{"formula": "Ga₆P₄AsSb", "sg": "P3m1", "xc": "DFT-r2SCAN", "lattice constant a [Å]": 3.958, "lattice constant c [Å]": 19.44}
{"formula": "SrV₄O₁₀", "sg": "P1̄", "xc": "DFT-r2SCAN", "lattice constant a [Å]": 6.114, "lattice constant b [Å]": 7.327, "lattice constant c [Å]": 8.967}
{"formula": "Zr₃Sn", "sg": "Pm3̄m", "case": "In-on-Sn substitution (In_Sn), 1-in-8 replacement", "xc": "DFT-r2SCAN", "lattice constant a [Å]": 4.468, "mean distance from the doped site to its 12 nearest neighbours [Å]": 3.163, "change in volume per atom [%]": -0.021}
{"formula": "cubic HgTe", "sg": "F4̄3m", "case": "Bi-on-Te substitution (Bi_Te), 1-in-16 replacement", "xc": "DFT-r2SCAN", "lattice constant a [Å]": 6.579, "mean distance from the doped site to its 4 nearest neighbours [Å]": 2.813, "change in volume per atom [%]": 0.287}
{"formula": "CdIn₂O₄", "sg": "I4₁/amd", "case": "Cr-on-In substitution (Cr_In), 1-in-8 replacement", "xc": "DFT-r2SCAN", "lattice constant a [Å]": 6.456, "lattice constant c [Å]": 9.122, "mean distance from the doped site to its 6 nearest neighbours [Å]": 2.034, "change in volume per atom [%]": -2.373}
{"formula": "B2 PdAl", "sg": "Pm3̄m", "case": "Co-on-Al substitution (Co_Al), 1-in-16 replacement", "xc": "DFT-r2SCAN", "lattice constant a [Å]": 3.049, "mean distance from the doped site to its 8 nearest neighbours [Å]": 2.674, "change in volume per atom [%]": -0.222}
{"formula": "HfWCr₄", "sg": "F4̄3m", "xc": "DFT-r2SCAN", "lattice constant a [Å]": 6.904}
{"formula": "Sn₃S₄Se₂", "sg": "C2/m", "xc": "r2SCAN+D3(BJ)", "lattice constant a [Å]": 19.28, "lattice constant b [Å]": 3.717, "lattice constant c [Å]": 6.066, "density [g/cm³]": 4.908, "mean distance to the nearest neighbour [Å]": 2.594, "β of the conventional cell [°]": 90.74}
{"formula": "Fr₂PdBr₆", "sg": "Fm3̄m", "xc": "DFT-r2SCAN", "lattice constant a [Å]": 10.94}
{"formula": "Sc₃ZnN", "sg": "R3̄c", "xc": "DFT-PBEsol", "lattice constant a [Å]": 6.136, "lattice constant c [Å]": 15.08, "density [g/cm³]": 4.341, "mean distance to the nearest neighbour [Å]": 2.307, "mean distance from Zn to its 3 nearest neighbours [Å]": 2.766}
{"formula": "BaMg₄Ge₃", "sg": "P4/mmm", "xc": "DFT-r2SCAN", "lattice constant a [Å]": 4.632, "lattice constant c [Å]": 8.734, "experiment": "a = 4.633 Å"}
{"formula": "Ag2CuAl4", "sg": "R3m", "case": "Sn substituting for Al (next to 3 Ag, 6 Al and 3 Cu), 1 in 16", "xc": "DFT-r2SCAN", "lattice constant a [Å]": 2.923, "lattice constant c [Å]": 45.16, "mean distance from the doped site to its 12 nearest neighbours [Å]": 2.875, "change in volume per atom [%]": 2.473}
{"formula": "baddeleyite-type TiO₂", "sg": "P2₁/c", "xc": "DFT-PBEsol", "lattice constant a [Å]": 4.780, "lattice constant b [Å]": 4.861, "lattice constant c [Å]": 5.002, "β of the conventional cell [°]": 100.1}
{"formula": "Ba2BiTaO6", "sg": "R-3", "case": "Zn substituting for Ta, 1 in 4", "xc": "DFT-r2SCAN", "lattice constant a [Å]": 6.019, "lattice constant c [Å]": 14.68, "mean distance from the doped site to its 6 nearest neighbours [Å]": 2.090, "change in volume per atom [%]": -2.715}
{"formula": "Ta₆S₁₁Br", "sg": "P31m", "case": "close dopant pair", "xc": "r2SCAN+D3(BJ)", "lattice constant a [Å]": 5.820, "lattice constant c [Å]": 24.09, "shortest distance between the two Br atoms [Å]": 3.360}
{"formula": "β-ZnB₄O₇", "case": "Al-on-B substitution (Al_B) (site 1 of 2), 1-in-16 replacement", "xc": "DFT-r2SCAN", "lattice constant a [Å]": 10.91, "lattice constant b [Å]": 6.520, "lattice constant c [Å]": 5.249, "mean distance from the doped site to its 4 nearest neighbours [Å]": 1.734, "change in volume per atom [%]": 2.722}
{"formula": "GaAl2PSb2", "sg": "Cm", "case": "Se substituting for P, 1 in 6", "xc": "DFT-r2SCAN", "lattice constant a [Å]": 13.89, "lattice constant b [Å]": 4.235, "lattice constant c [Å]": 5.908, "mean distance from the doped site to its 4 nearest neighbours [Å]": 2.576, "change in volume per atom [%]": 0.966}
{"formula": "SrSc₂Te₄", "sg": "P2₁/m", "case": "Ba-on-Sr substitution (Ba_Sr), 1-in-4 replacement", "xc": "DFT-r2SCAN", "lattice constant a [Å]": 4.296, "lattice constant b [Å]": 14.70, "lattice constant c [Å]": 7.312, "mean distance from the doped site to its 6 nearest neighbours [Å]": 3.428, "change in volume per atom [%]": 0.997}
{"formula": "NaGaGeO4", "sg": "I-4", "case": "S substituting for O, 1 in 20", "xc": "DFT-HSE06", "lattice constant a [Å]": 5.132, "lattice constant c [Å]": 7.916, "mean distance from the doped site to its 2 nearest neighbours [Å]": 2.222, "change in volume per atom [%]": 2.488}
{"formula": "BaInSnH", "sg": "P3m1", "xc": "DFT-HSE06", "lattice constant a [Å]": 4.770, "lattice constant c [Å]": 5.430}
{"formula": "ZrAuGa", "sg": "F4̄3m", "xc": "DFT-HSE06", "lattice constant a [Å]": 6.259, "density [g/cm³]": 9.698, "mean distance to the nearest neighbour [Å]": 2.710, "mean distance from Ga to its 4 nearest neighbours [Å]": 2.710}
{"formula": "Al4Hf2NbC6", "sg": "R-3m", "case": "W substituting for Hf, 1 in 8", "xc": "DFT-r2SCAN", "lattice constant a [Å]": 3.283, "lattice constant c [Å]": 48.38, "mean distance from the doped site to its 6 nearest neighbours [Å]": 2.284, "change in volume per atom [%]": -0.760}
{"formula": "Ti₂InN MAX phase", "case": "Ga-on-In substitution (Ga_In), 1-in-8 replacement", "xc": "DFT-r2SCAN", "lattice constant a [Å]": 3.060, "lattice constant c [Å]": 13.94, "mean distance from the doped site to its 12 nearest neighbours [Å]": 2.988, "change in volume per atom [%]": -1.198}
{"formula": "Nb₈N", "sg": "P4₂/mnm", "case": "W-on-Nb substitution (W_Nb) (14-fold site), 1-in-32 replacement", "xc": "DFT-r2SCAN", "lattice constant a [Å]": 9.589, "lattice constant c [Å]": 3.261, "mean distance from the doped site to its nearest neighbour [Å]": 2.043, "change in volume per atom [%]": -0.382}
{"formula": "HfSn2GeO8", "sg": "Cm", "xc": "DFT-HSE06", "lattice constant a [Å]": 14.68, "lattice constant b [Å]": 3.121, "lattice constant c [Å]": 10.38}
{"formula": "Ti₂Ni", "sg": "Fd3̄m", "case": "Ge-on-Ni substitution (Ge_Ni), 1-in-8 replacement", "xc": "DFT-r2SCAN", "lattice constant a [Å]": 11.29, "mean distance from the doped site to its 12 nearest neighbours [Å]": 2.734, "change in volume per atom [%]": 1.174}
{"formula": "Pd₂AgSn₂", "sg": "P3̄m1", "xc": "DFT-r2SCAN", "lattice constant a [Å]": 4.581, "lattice constant c [Å]": 5.443}
{"formula": "Be3Zn3SeTe5", "sg": "P3m1", "case": "Mg substituting for Be (site 1 of 3), 1 in 9", "xc": "DFT-r2SCAN", "lattice constant a [Å]": 4.136, "lattice constant c [Å]": 20.42, "mean distance from the doped site to its 4 nearest neighbours [Å]": 2.698, "change in volume per atom [%]": 2.184}
{"formula": "Zr₃SnN", "sg": "Cmcm", "case": "Ge-on-Sn substitution (Ge_Sn), 1-in-6 replacement", "xc": "DFT-r2SCAN", "lattice constant a [Å]": 3.486, "lattice constant b [Å]": 11.66, "lattice constant c [Å]": 8.914, "mean distance from the doped site to its 8 nearest neighbours [Å]": 2.888, "change in volume per atom [%]": -1.439}
{"formula": "TaGe₂", "sg": "P3₂12", "case": "Mo-on-Ta substitution (Mo_Ta), 1-in-9 replacement", "xc": "DFT-r2SCAN", "lattice constant a [Å]": 4.956, "lattice constant c [Å]": 6.732, "mean distance from the doped site to its 10 nearest neighbours [Å]": 2.768, "change in volume per atom [%]": -0.645}
{"formula": "RaBiO₂I", "sg": "C2/c", "case": "F-on-O substitution (F_O), 1-in-12 replacement", "xc": "DFT-HSE06", "lattice constant a [Å]": 6.200, "lattice constant b [Å]": 14.80, "lattice constant c [Å]": 5.964, "change in volume per atom [%]": 1.113}
{"formula": "Fe4Co5", "sg": "I4/mmm", "case": "Al substituting for Fe, 1 in 12", "xc": "DFT-r2SCAN", "lattice constant a [Å]": 8.506, "lattice constant c [Å]": 2.833, "mean distance from the doped site to its 8 nearest neighbours [Å]": 2.491, "change in volume per atom [%]": 0.132}